{"compound": "CrFeB", "space_group": "Fmmm", "method": "r2SCAN", "volume [Å³/atom]": 9.2}
{"compound": "TiFeRuSi", "space_group": "F-43m", "method": "r2SCAN", "volume [Å³/atom]": 12.3}
{"compound": "Sr2CoFeO6", "space_group": "Cmmm", "method": "r2SCAN+U", "volume [Å³/atom]": 11.4}
{"compound": "CuTaO3F", "space_group": "P-1", "method": "r2SCAN", "volume [Å³/atom]": 12.5}
{"compound": "Rb5AuO2Se", "space_group": "P4/mmm", "method": "r2SCAN+rVV10", "volume [Å³/atom]": 31.6}
{"compound": "SrIr4SnP2", "space_group": "P4/mmm", "method": "r2SCAN", "volume [Å³/atom]": 18.5}
{"compound": "BaMg2Si2", "space_group": "P4/nmm", "method": "r2SCAN", "volume [Å³/atom]": 24.1, "measured": "BaMg2Si2 (I4/mmm): volume 23.98 Å³/atom (diffraction)"}
{"compound": "C3H6P2O3", "space_group": "Pmn21", "method": "r2SCAN+rVV10", "volume [Å³/atom]": 10.6, "measured": "volume 11.12 Å³/atom (173 K, diffraction)"}
{"compound": "ScMoSi", "space_group": "Pnma", "method": "r2SCAN", "volume [Å³/atom]": 16.9}
{"compound": "C10H15Cl2CrO", "space_group": "P-1", "method": "r2SCAN+rVV10", "volume [Å³/atom]": 9.8}
{"compound": "CsSr2BiO5", "space_group": "Immm", "method": "r2SCAN", "volume [Å³/atom]": 17.6}
{"compound": "C2H6Br2SSe", "space_group": "P2_1/c", "method": "r2SCAN+rVV10", "volume [Å³/atom]": 14.8, "measured": "volume 14.88 Å³/atom (100 K, diffraction)"}
{"compound": "Y8C3Se3S", "space_group": "R-3m", "method": "r2SCAN", "volume [Å³/atom]": 21.4}
{"compound": "Ra2PbTeO6", "space_group": "Fm-3m", "method": "r2SCAN", "volume [Å³/atom]": 16.8}
{"compound": "AgZnIn2", "space_group": "R-3m", "method": "r2SCAN", "volume [Å³/atom]": 20.6}
{"compound": "Sc6PdAg5", "space_group": "Cmmm", "method": "r2SCAN", "volume [Å³/atom]": 19.6}